{"compound": "Pd7Se4", "space_group": "P2_12_12", "method": "PBEsol+DMFT at 600 K with a fixed double counting, paramagnetic", "paramagnet's gap by DMFT [eV]": 0.0, "mass enhancement by DMFT": 1.09, "electronic heat capacity coefficient γ by DMFT, per formula unit [mJ/(mol K²)]": 12.9, "largest instantaneous local moment along one axis by DMFT [μB]": 0.81, "paramagnet's largest lasting local moment along one axis by DMFT [μB]": 0.05}
{"compound": "AcMgAgBiAs", "space_group": "P3m1", "method": "r²SCAN+rVV10", "energy of formation [eV/atom]": -0.8}
{"compound": "Zr2Au3", "space_group": "Cmcm", "system": "spin-unpolarized", "method": "DFT-r2SCAN", "energy of formation [eV/atom]": -0.6}
{"compound": "GaSiAsO5", "space_group": "R3", "method": "r²SCAN+rVV10", "net moment [μB/atom]": 0.0}
{"compound": "Hf2W3Tc2Zn", "space_group": "P4/mmm", "system": "compare: mixture", "method": "DFT (LDA)", "volume in LDA [Å³ per atom]": 15.81, "formation energy in LDA [eV per atom]": -0.185}
{"compound": "Y2MgS4", "space_group": "I-4m2", "method": "r²SCAN+rVV10", "net moment [μB/atom]": 0.0}
{"compound": "NbFe4Si2", "space_group": "P4_2/mnm", "method": "DFT-r2SCAN", "largest atomic moment [μB]": 2.40, "magnetisation [T]": 1.20, "size of the spin polarisation at Fermi level [%]": 8, "lead of parallel spins over the best other order [meV per magnetic atom]": 35}
{"compound": "Zr3I4Br2", "space_group": "P31m", "method": "DFT-r2SCAN", "computed band gap [eV]": 0.5}
{"compound": "niobium iron antimonide (NbFeSb)", "space_group": "F-43m", "method": "DFT-r2SCAN", "density [g/cm³]": 8.64, "cohesive energy [eV/atom]": 4.80}
{"compound": "corundum-type vanadium sesquioxide", "space_group": "R-3c", "system": "bands: r2scan, kelvin: 600", "method": "r²SCAN+DMFT on the frontier bands at 600 K, paramagnetic", "paramagnet's gap by DMFT on the frontier bands [eV]": 0.0, "paramagnet's lasting local moment along one axis by DMFT on the frontier bands [μB]": 1.7, "observed": "V2O3 (monoclinic, antiferromagnetic insulator, C2/c): band gap = 0.75 eV (single crystal, optical conductivity)"}
{"compound": "Co3Ni4Pt", "space_group": "P-6m2", "method": "DFT-r2SCAN", "volume [Å³/atom]": 11}
{"compound": "TcNiSi2", "space_group": "P4/mmm", "method": "DFT-r2SCAN", "density [g/cm³]": 7.39, "energy above competing phases [meV/atom]": 162, "cohesive energy [eV/atom]": 5.45, "states at Fermi level [per eV per atom]": 0.38}